First-principles data

Compound & Space group & System & measured & Method & Result \\
\hline
Cr1 Cs1 S2 & R-3m & - & - & PBEsol & lowest optical phonon at the zone centre (negative if imaginary) 72.03 cm⁻¹ \\
ReO3-type WO3 & - & -3% [110] uniaxial strain & - & PBE & lowest optical phonon at the zone centre (negative if imaginary) -316.0 cm⁻¹ \\
Fe2 Mn9 Pt1 & P4/mmm & - & - & MACE-MPA-0 (machine-learned potential) & lowest optical phonon at the zone centre (negative if imaginary) 89.78 cm⁻¹ \\
Al4 Na1 Sc1 & Pm & - & - & PET-MAD-S 1.6 (machine-learned potential) & lowest optical phonon at the zone centre (negative if imaginary) 78.72 cm⁻¹ \\
α-Ga2O3 & R-3c & - & electronic permittivity 3.69 (α, corundum); Ga2O3 (R-3c): refractive index 2.01 (film, 269 nm, at 633 nm, spectroscopic ellipsometry) & PBEsol & lowest optical phonon at the zone centre (negative if imaginary) 152.3 cm⁻¹; mean electronic relative permittivity 4.438; long-wavelength refractive index (mean over directions) 2.107; birefringence (extraordinary less ordinary index) -0.031 \\
RbInClBr & P4mm & - & - & MACE-MPA-0 (machine-learned potential) & lowest optical phonon at the zone centre (negative if imaginary) -46.31 cm⁻¹ \\
As2 Ga3 Sb1 & Imm2 & ε_biax = -3% in the (100) plane, all other strains zero & - & MACE-MPA-0+D3(BJ) (machine-learned potential) & lowest optical phonon at the zone centre (negative if imaginary) 60.51 cm⁻¹ \\
Ge-III & - & - & - & PBE & lowest optical phonon at the zone centre (negative if imaginary) 48.82 cm⁻¹ \\